DFT results

Crystal & Symmetry & experiment & Method & Atomic volume [Å^3/atom] \\
\hline
rhombohedral BaTiO$_{3}$ & R3m & volume = 12.84 Å³/atom (diffraction) & DFT (r2SCAN) & 13.0 \\
ErSbO4 & P-1 & - & DFT (r2SCAN) & 12.2 \\
Fe$_{6}$Ga & C2/m & - & DFT (r2SCAN) & 11.9 \\
CaCu$_{3}$Sn$_{4}$O$_{12}$ & Im-3 & - & hybrid DFT (HSE06) & 11.2 \\
Zr3NbO & Pm-3m & - & DFT (r2SCAN) & 18.1 \\
Cu$_{16}$InAl$_{15}$Se$_{24}$S$_{8}$ & P1 & - & B3LYP & 22.2 \\
NaGaBr4 & Pnma & - & r2SCAN+rVV10 & 30.9 \\
Nb$_{6}$IrAu & Pm-3 & - & DFT (r2SCAN) & 17.4 \\